Formula & Symmetry & System & Theory & Remark & Computed lowest direct bandgap [eV] & lab value \\
\hline
RuGa2 & Fddd & +2.25% biaxial strain in the (001) plane, other dimensions held & DFT-r2SCAN & - & 1.115 & - \\
CdZn3Se4 & Pm & on the lattice of MgZn3Se4 & DFT-HSE06 & - & 2.169 & CdZn3Se4 (alloy, F-43m): band gap 2.46 eV (film, 15 K, photoluminescence) \\
MgS & P4/nmm & - & DD-r2SCANH & - & 4.542 & - \\
Zn2SnO4 & Cmmm & - & PBE0 & - & 3.281 & - \\
delafossite CuGaO2 & - & at 5 GPa & DFT-HSE06 & - & 3.967 & CuGaO2 (Pna21): optical gap 1.47 eV (at an unstated temperature, by diffuse reflectance, on a powder) \\
WZ AlAs & - & +1.2% uniaxial strain along [0001] & RS-DDH & - & 2.511 & unstrained AlAs (zincblende, F-43m): smallest direct gap 3.14 eV (300 K, transmission) \\
YAlH6 & R-3m & - & DFT-HSE06 & doubtful & 2.295 & - \\
Ge3HfO8 & P2/m & - & MS2 & - & 1.912 & - \\
LiClF2 & P63/mmc & - & DD-r2SCANH & - & 5.934 & - \\
BeHg3S4 & I-42m & -0.5% biaxial strain in the (001) plane & GW (G₀W₀@r2SCAN) & - & 1.315 & - \\
ordered Mg0.4Cd0.6S0.2Se0.8 & R3m & - & DFT-r2SCAN & - & 1.601 & - \\
MgCN2 & P63/mmc & at 3 GPa & DFT-PBEsol & - & 3.908 & - \\